At the r²SCAN level, PdPO4 (C2/c) shows a magnetic moment of 0.00 μB/atom.
According to GGA-PBE, the Ti-Rh compound TiRh2 (P6_422) has a volume of 14.8 Å³/atom.
According to r²SCAN+rVV10, rubidium thallium bromide (RbTlBr3) (P2_1/m) has a magnetic moment of 0.00 μB/atom.
At the r²SCAN level, NiSiP2 (P-1) shows a density of 4.13 g/cm^3, an atomisation energy per atom of 4.32 eV per atom and an electronic DOS g(E_F) of 0.153 per eV per atom.
Experimentally, RbAuI3 (C2/m) has a volume of 40.85 Å³/atom (295 K, diffraction). At the r²SCAN+rVV10 level, RbAuI3 (C2/m) shows a volume of 39.8 Å³/atom.
At the GGA-PBE level, Zr3Ir (Pm-3n) shows a density of 9.74 g/cm^3, an atomisation energy per atom of 6.93 eV per atom and an electronic DOS g(E_F) of 1.25 per eV per atom.
At the HSE level, K2ICl2 (I4/m) shows a calculated band gap E_g of 1.24 eV.
At the r²SCAN+U level, Mn2Cr3O8 (C2/m) shows a magnetic moment of 1.23 μB/atom.
According to G₀W₀@HSE06, LiScPb (F-43m) (start: HSE06) has a min. E_g^dir (G0W0, HSE06 start) of 1.52 eV and a G0W0 offset of the lowest direct gap above the band gap (HSE06 starting point) of 0.37 eV.
Experiment gives BaFeO3 (Pm-3m) a saturation moment per atom of 0.7 μB (cubic perovskite, powder, in a saturating field, magnetisation). At the r²SCAN level, cubic BaFeO3 (Pm-3m) shows a magnetic moment of 0.80 μB/atom.
When FeCr2O4 (spinel, Fd-3m) is measured, the density is 5.054 g/cm³ (X-ray). According to r²SCAN+U, iron chromium oxide (FeCr2O4) (Cmcm) has a density of 5.54 g/cm^3 and a formation energy ΔE_cp relative to the most competing phases of 117 meV/atom.
At the r²SCAN level, Mn2SbN3 (Cmc2_1) shows a maximum local magnetic moment of 3.79 μ_B, a spontaneous magnetization of 0.00 T and an energy gain of the FM state over the most stable alternative spin configuration of -227 meV per magnetic atom.
According to r²SCAN, scandium rhodium silver boride (Sc2Rh5AgB2) (Cmmm) has a magnetic moment of 0.00 μB/atom.
In the lab, Ag2PS3 (P212121) shows a volume of 20.21 Å³/atom (diffraction). According to r²SCAN+D4, Ag2PS3 (P-31m) has a volume of 22.4 Å³/atom.
According to HSE, indium zirconium chloride (In2ZrCl6) (Fm-3m) has a calculated lowest direct bandgap of 3.86 eV.
At the r²SCAN level, rubidium mercury fluoride (RbHg2F6) (P4/m) shows a bulk modulus B_0 of 14 GPa.
At the HSE06+D3 level, zinc titanium selenide (Zn2TiSe4) (I-42m) shows a magnetic moment of 0.00 μB/atom.
At the r²SCAN+rVV10 level, thallium chromium chloride (Tl2CrCl4) (Cmce) shows a density of 5.26 g/cm^3, a formation energy ΔE_cp relative to the most competing phases of 3 meV/atom and an atomisation energy per atom of 3.29 eV per atom.
According to r²SCAN, K2LiGaF6 (Fm-3m) has a density of 3.59 g/cm^3, a formation energy ΔE_cp relative to the most competing phases of -46 meV/atom and an atomisation energy per atom of 4.26 eV per atom.
According to HSE, TlY2O3Cl3 (P-3m1) has a calculated lowest direct bandgap of 2.33 eV.
According to GGA-PBE, the Zr-Ga compound Zr5Ga3 (P6_3/mcm) has a G of 50 GPa and a modulus of elasticity of 131 GPa.
At the r²SCAN level, uranium rhodium boride (URhB4) (Cmmm) (remark: the magnetic order is undecided) shows a maximum local magnetic moment of 1.76 μ_B, a spontaneous magnetization of 0.42 T, a magnitude of the spin polarisation of the Fermi-level density of states of 56 % and an energy gain of the FM state over the most stable alternative spin configuration of 3 meV per magnetic atom.
According to r²SCAN, Sc2Se3 (Fddd) has a bulk modulus B_0 of 52 GPa.
At the r²SCAN level, KCaF3 fluoroperovskite (Pm-3m) shows a bulk modulus B_0 of 55 GPa.
At the r²SCAN+U level, Ni2InOF5 (I4_1md) shows a largest altermagnetic splitting between spin-up and spin-down bands of 0.46 eV, an average altermagnetic spin splitting of 0.110 eV and a stabilization energy of the best altermagnetic state over the best non-altermagnetic state of 1.7 meV per magnetic atom.
At the r²SCAN+rVV10 level, MnCrSe2Br (Pnma) shows a volume of 22.3 Å³/atom.
According to r²SCAN, the Y-Th-Ni-Al compound YTh2Ni3Al3 (Amm2) (non-spin-polarized) has a density of 7.91 g/cm^3, an atomisation energy per atom of 5.14 eV per atom and an electronic DOS g(E_F) of 0.507 per eV per atom.
According to GGA-PBE, LaMo6Se6S2 (R-3) has a volume of 20.8 Å³/atom.
At the GGA-PBE level, GdHS (P63/mmc) shows a maximum local magnetic moment of 6.76 μ_B, a spontaneous magnetization of 0.00 T and an energy gain of the FM state over the most stable alternative spin configuration of -8 meV per magnetic atom.
At the GGA-PBE level, the Ta-Os compound TaOs (P4/mmm) shows a magnetic moment of 0.00 μB/atom.
According to r²SCAN+rVV10, Gd4C2Cl5 (Immm) has a maximum local magnetic moment of 6.98 μ_B, a spontaneous magnetization of 0.00 T, a magnitude of the spin polarisation of the Fermi-level density of states of 0.0 % and an energy gain of the FM state over the most stable alternative spin configuration of -22 meV per magnetic atom.
According to r²SCAN+rVV10, Rb2ThI6 (Fm-3m) has a density of 4.63 g/cm^3, a formation energy ΔE_cp relative to the most competing phases of 30 meV/atom and an atomisation energy per atom of 3.41 eV per atom.